Calculated properties

MgBe2N2 (space group P-3m1), -0.5% uniaxial strain along [0001]
functional: GW (G0W0@PBE)
calculated E_g: 5.67 eV

rock-salt SrS (space group Fm-3m), +1.2% uniaxial strain along [111]
functional: B3LYP
calculated E_g: 4.24 eV
measured: unstrained SrS (Fm-3m): band gap = 4.1 eV

zincblende boron nitride, +1.2% uniaxial strain along [110]
functional: PBEsol
calculated E_g: 4.12 eV
measured: unstrained BN (cubic, F-43m): band gap = 6.4 eV

hcp yttrium (space group P63/mmc), at 3 GPa
functional: PW91
calculated E_g: 0.00 eV
measured: Y (α, P63/mmc) at ambient pressure: band gap = 0 eV (a metal, no gap)

Mg2SrAs2 (space group P-3m1)
functional: r2SCAN0
calculated E_g: 2.92 eV

delta-SnAu, +3% biaxial strain in the (11-20) plane, other dimensions held
functional: r2SCAN
calculated E_g: 0.00 eV
measured: unstrained SnAu (B8_1, P63/mmc): band gap = 0 eV (a metal, no gap)

Ga2Li3 (space group R-3m), +3.6% shear strain between [0001] and [11-20]
functional: RPBE+SOC
calculated E_g: 0.00 eV

half-Heusler TiPdSn (space group F-43m)
functional: B3PW91
calculated E_g: 1.31 eV

layered RhLiO2
functional: GW (G0W0@PBE)
calculated E_g: 2.63 eV

Li2Se (space group Fm-3m), on the lattice of Li2S
functional: GW (G0W0@PBE)
calculated E_g: 4.22 eV

Mo3Ta (space group Cmmm)
functional: LAK
calculated E_g: 0.00 eV

ordered Sn0.5Ge0.5 (space group Pmma)
functional: PBE
calculated E_g: 0.00 eV

RuB2-type osmium diboride
functional: r2SCAN
calculated E_g: 0.00 eV
measured: band gap = 0 eV (orthorhombic, metallic, no gap)

3C-germanium carbide
functional: PBEsol
calculated E_g: 1.53 eV

LiBGeO4 (space group I-4)
functional: WC
calculated E_g: 4.68 eV

LiC (space group Immm), at 8 GPa
functional: GW (G0W0@PBEsol)
calculated E_g: 5.09 eV